Computed values

crystal	symmetry	case	method	theoretical band gap [eV]	experiment
cubic C	#227	(111) surface plane, 10.3 Å film, hydrogen-capped	PBEsol	2.79	bulk C (diamond, Fd-3m): band gap = 5.4 eV (298 K)
Ge2Sb4Se3Te5	Cm	-	HSE06@PBE	0.54	-
orthorhombic Al5P3As2	#44	(100) surface plane, 3.9 Å film	HSEsol	2.82	-
c-Na3SbS4	-	(001) surface plane, 17.8 Å film	HSE06@PBE	3.10	-
3R-WS2	#160	ultrathin sheet, 2 layers	vdW-DF-cx	1.37	WS2 (R3m): optical gap = 1.95 eV (film, 1 layer, 295 K, micro-photoluminescence peak)
tetragonal BSbO4	#82	(100) surface plane, 9.6 Å film	HSE06@PBE	4.46	-
Sn3ZnO4	Pmm2	-	rVV10	0.72	-
Sb4SeS5	Cm	-	PBE+D3	0.24	-